crystal & space group & case & method & remark & result & measured \\
\hline
MoCo2Al & P4/mmm & (110) surface, 9.5 Å film & HSE06 & - & work function 4.55 eV & - \\
SrCa2Pd2 & P4/mbm & Ni substituting for Pd, 1 in 12 & r²SCAN+rVV10 & - & substitution energy 1.58 eV & - \\
Al$_{4}$Ni$_{2}$PtRu & P4mm & - & SCAN+rVV10 & - & density of states within about 0.2 eV of the Fermi level 0.371 states/eV per atom & - \\
NbScSi(100) slab & P4/nmm & 5.8 Å thick layer & optB86b-vdW & - & work function 3.90 eV & - \\
AlZnLa & Imm2 & neutral zinc antisite on the lanthanum site (site 1 of 2), 24-atom supercell, referenced to the pure elements & r2SCAN & - & formation energy 2.21 eV & - \\
TlCaI$_{3}$ & P2$_{1}$/m & 2D sheet, number of layers: 2 & r²SCAN+rVV10 & - & ionization potential 6.13 eV & - \\
PdCo$_{3}$(10-10) slab & P6$_{3}$/mmc & 8.9 Å thick layer & HSE06 & doubtful: the result may owe much to the strain of another method's geometry & work function 4.23 eV & - \\
Sn$_{4}$Zn$_{2}$Sr$_{3}$ & C2/m & - & r2SCAN & - & lattice constant a 12.12 Å; lattice constant b 4.710 Å; lattice constant c 9.146 Å; density 5.643 g/cm³; mean distance to the nearest neighbour 2.931 Å; β of the conventional cell 101.8 ° & - \\
NbGeTe$_{4}$ & Cmc2$_{1}$ & - & r²SCAN-L & - & density of states within about 0.4 eV of the Fermi level 0.436 states/eV per atom & - \\
CaSrB$_{4}$C$_{4}$ & I422 & - & LDA & doubtful: it includes the strain energy of another functional's geometry & formation energy -0.33 eV per atom & - \\
Zr3Rh2AuAl3 & P-62m & (10-10) surface, 6.3 Å film & MS-B86bl & doubtful: it includes the strain energy of another functional's geometry & surface energy 2.06 J/m² & - \\
Ag$_{2}$Au$_{9}$Mn & P4/mmm & neutral gold antisite on the silver site, cell size N$_{atoms}$ = 24 & HSEsol & not the ground state & net spin moment of the cell 9.689 μB; largest spin moment on one atom 4.612 μB & - \\
Cu2CdGeTe4 & I-42m & Co substituting for Cu, 1 in 8 & PBEsol & - & net spin moment of the cell 1.936 μB; largest spin moment on one atom 1.509 μB & - \\
AlY$_{3}$N & Cmcm & - & r2SCAN & - & density of states within about 0.4 eV of the Fermi level 0.673 states/eV per atom & - \\
Cu$_{5}$AgNi & R3m & - & PBEsol & - & formation energy 0.09 eV per atom & - \\
PtTi & P4/mmm & - & PBEsol & - & volume 15.0 Å³ per atom & PtTi (Pm-3m): volume 16.26 Å³/atom (diffraction) \\